crystal  space group  case  theory  remark  result  measured
hexagonal Ta₄CN₃(11-20)  P-6m2  5.9 Å thick  r2SCAN  -  workfunction 4.49 eV  -
orthorhombic AlGa₂N₃(100)  Cmc2₁  14.2 Å thick  LDA  -  computed lowest direct band-gap energy E_dir 2.381 eV  AlGa2N3 (alloy, P63mc): band gap = 4.09 eV (film, photoluminescence peak)
RuAsSe  P21  Bi substituting for As (site 1 of 2), 1 in 12  r²SCAN+D3(BJ)-ATM  -  computed largest Eg near the Fermi energy 0.932 eV; computed energy gap between occupied and unoccupied states 0.932 eV  -
CaMg2Rh  Pnma  neutral Ca vacancy, 32-atom cell, from the pure elements  PBEsol  -  defect formation enthalpy ΔHf 2.23 eV  -
tetragonal Ba₂Cd(110)  I4/mmm  14.8 Å thick  HSE06  -  computed electronic band gap 0.00 eV  -
monoclinic SiSn  C2  neutral silicon vacancy (V_Si) (site 1 of 3), 30-atom cell, Sn-rich growth conditions  PBEsol  doubtful: a label or description may not fit the structure that was computed  defect formation enthalpy ΔHf 1.97 eV  -
orthorhombic Li₂SnS₂Se  Cmc2₁  -  LAK  -  formation enthalpy -1.07 eV/atom  -
orthorhombic La₃Pd₄Ga₄  Immm  -  PBEsol  -  N(E) within ~0.4 eV of EF 0.750 states/eV per atom; G_VRH 21.43 GPa; VRH Young's modulus 59.56 GPa; isotropic Poisson ratio (VRH) 0.390; aggregate compressional wave velocity VP 3.813 km/s; polycrystalline transverse sound velocity 1.621 km/s  -